Crystal  Space group  Functional  Bulk modulus B$_0$ [GPa]  experimental value
FePd$_8$  I4/mmm, #139  r2SCAN meta-GGA  186  -
Ca$_2$Sc$_2$O$_5$  R$\bar{3}$m, #166  r2SCAN+rVV10  155  -
La4O4SeS2  Amm2  r2SCAN meta-GGA  84  -
SrDy3Si4  Pmmn  r2SCAN+rVV10  73  -
LaInTe  P4/nmm, #129  r2SCAN+rVV10  51  -
Ba2CeNbN4  P4/nmm  r2SCAN meta-GGA  91  -
ilmenite-type TiSnO$_3$  R$\bar{3}$, #148  r2SCAN meta-GGA  32  bulk modulus 23 GPa (synchrotron powder diffraction in a diamond anvil cell to 19 GPa)
Na$_2$B$_5$C$_2$N$_3$  C222$_1$, #20  r2SCAN meta-GGA  111  -
half-Heusler NbRhSn  -  r2SCAN meta-GGA  170  -
TaMoSe2S2  P2/c  r2SCAN meta-GGA  37  -
LiTi$_{16}$Ta$_5$C$_{14}$O$_9$  P1, #1  r2SCAN meta-GGA  245  -
Nb7Pd4Pt12Au4  C2/m  r2SCAN meta-GGA  230  -
Mo$_2$CoAl$_3$  P6$_3$/mmc, #194  r2SCAN meta-GGA  191  -
Cr2O3  R-3c  r2SCAN meta-GGA  234  bulk modulus 224 GPa (corundum)
Ir9Zn5GaSi3  Amm2  r2SCAN meta-GGA  251  -
Al$_4$Ge$_3$SiTe$_4$  R$\bar{3}$m, #166  r2SCAN+rVV10  31  -
KSc$_2$O$_2$N  P$\bar{3}$m1, #164  r2SCAN+rVV10  137  -
CuTe  P3m1  r2SCAN meta-GGA  46  -
Fe2CoPt  P4/mmm  r2SCAN meta-GGA  206  -
naumannite (Ag$_2$Se)  -  r2SCAN meta-GGA  65  -
Cs$_2$AgTaTe$_4$  Fddd, #70  r2SCAN+rVV10  16  -
CsPt$_2$Sn$_3$  P$\bar{3}$m1, #164  r2SCAN meta-GGA  45  -
CsNbO$_3$  Pbcm, #57  r2SCAN meta-GGA  22  -
FeGa$_3$  P4$_2$/mnm, #136  r2SCAN meta-GGA  118  -